Computed values

| compound | symmetry | case | theory | remark | calculated energy gap [eV] | measured |
|---|---|---|---|---|---|---|
| NiFe₂Mn | P6̄m2 | (112̄0) surface, 3.7 Å film | PBEsol+DMFT | - | 0.00 | - |
| Ru₃Nb | P6₃/mmc | (0001) surface, 6.5 Å film | DFT-r2SCAN | - | 0.00 | bulk Ru3Nb (phase not stated): band gap = 0 eV (a metal, no gap) |
| GaHg₂V | P4/mmm | - | DFT-HSE06 | - | 0.00 | - |
| AlZn₅Ag₄ | P4/mmm | (101) surface, 11.0 Å film | DFT-HSE06 | - | 0.00 | - |
| lanthanum cobalt phosphide oxide (LaCoPO) | P4/nmm | (100) surface, 7.8 Å film | DFT-PBEsol | - | 0.00 | bulk LaCoPO (P4/nmm): band gap = 0 eV (metallic, no gap) |
| Sr2NiCu | P63/mmc | (10-10) surface, 3.6 Å film | HSEsol | - | 0.00 | - |
| ThCrS3 | Pnma | (001) surface, 5.8 Å film | DFT-HSE06 | not the ground state; doubtful | 1.43 | - |
| Ni₅Si | - | thin film exposing the (010) face, about 11 Å thick, with Cu for the outermost Ni | HSE12s | - | 0.00 | - |
| HgAgRbTe₂ | C2/m | - | DFT-PBEsol | - | 0.16 | - |
| Tl2ZnSiTe4 | I-42m | (100) surface, 8.3 Å film | DFT-PBEsol | - | 0.73 | - |
| AgCuAlGaSe2Te2 | C2 | - | PBE0 | - | 2.17 | - |
| Ga₃MnY₂ | P6₃/mmc | (101̄0) surface, 9.5 Å film | HSEsol | - | 0.00 | - |